Simulation summary

r2SCAN meta-GGA predicts that LiBaGa3N4 (P2/m) has a magnetic moment per atom of 0.00 μB/atom.
r2SCAN meta-GGA predicts that the (010) surface of Ho2Pt (Pnma) has a work function Φ of 3.20 eV.
r2SCAN meta-GGA predicts that Sc3Ru3RhSn (10-11) (R-3m) has a specific surface energy of 1.99 J m-2.
r2SCAN meta-GGA predicts that La6Ir2O (P21/c) has a heat of formation of -1.13 eV/atom.
r2SCAN+rVV10, with independent particles gives Ta3W4GeSi13 (C2) an extinction coefficient k of the film at 365 nm of 2.64 and an optical constant n of the film at a wavelength of 365 nm of 4.36.
r2SCAN+rVV10 predicts that In4TeSe2 (Pnnm) has a heat of formation of -0.48 eV/atom.
G0W0 with spin-orbit coupling gives double perovskite Ba2ScSbO6 a calculated electronic band gap of 6.07 eV. When Ba2ScSbO6 (Fm-3m) is measured, the band gap is 4.2 eV (powder, diffuse reflectance).
r2SCAN meta-GGA gives SmPd4Au5 (P4/m) a heat of formation of -0.41 eV/atom.
r2SCAN meta-GGA gives In4S3 (Pnnm) a theoretical density of 4.75 g/cm^3 and a cohesive energy of 3.19 eV/atom.
r2SCAN+rVV10 predicts that ordered Hg0.25Zn0.75Te (100) (Pmn21) has a specific surface energy of 0.34 J m-2.
r2SCAN+rVV10 predicts that Sb4O4BrF3 (Pc) has a heat of formation of -1.72 eV/atom.
r2SCAN meta-GGA gives Cu21OTe16 (P1) a V/N of 20.8 A^3/atom.